Simulation summary

Formula	Symmetry	Case	expt.	Theory	Calculated G₀W₀ quasiparticle band gap [eV]
rhombohedral Na₂Ba₂O₃	R-3m, #166	-	-	G₀W₀@r2SCAN	4.75
trigonal CaLu₃BiSi₃O₁₃	P-3, #147	-	-	G₀W₀@r2SCAN	6.30
orthorhombic uranyl chloride	Pnma, #62	-	-	G₀W₀@r2SCAN	5.08
CaHg3Cd3O6(OH)Cl	C2/m	-	-	G₀W₀@r2SCAN	2.60
tetragonal SiC₃	I-42d, #122	-	-	G₀W₀@r2SCAN	2.67
orthorhombic BeAu₂O₃(OH)F	Cmcm, #63	-	-	G₀W₀@r2SCAN	3.46
monoclinic Sr₃GeSi₂O₉	C2/c, #15	-	-	G₀W₀@r2SCAN	7.35
orthorhombic PbSn₉O₂₀	Cmmm, #65	-	-	G₀W₀@r2SCAN	2.85
tetragonal FrLi₂Al₆Sb₃Te₆	P-4m2, #115	-	-	G₀W₀@r2SCAN	2.31
CaCdGe2N4	I-4	against: water	-	G₀W₀@r2SCAN	2.81
cubic Rb₃TeF	Pm-3m, #221	-	-	G₀W₀@r2SCAN	4.37
chalcopyrite lithium aluminum telluride	-	atoms: as cut, against: water	-	G₀W₀@r2SCAN	3.74
orthorhombic KLiBa₂Th₄N₃F₁₃	Cmmm, #65	-	-	G₀W₀@r2SCAN	5.56
Rb2LiPtF5	P4/mmm	-	-	G₀W₀@r2SCAN	6.18
LiTlCa2O4	I4/mmm	against: TiO2	-	G₀W₀@r2SCAN	1.91
Sr3V2O8	R-3m	-	band gap 3.75 eV (powder, UV-vis diffuse reflectance)	G₀W₀@r2SCAN	6.16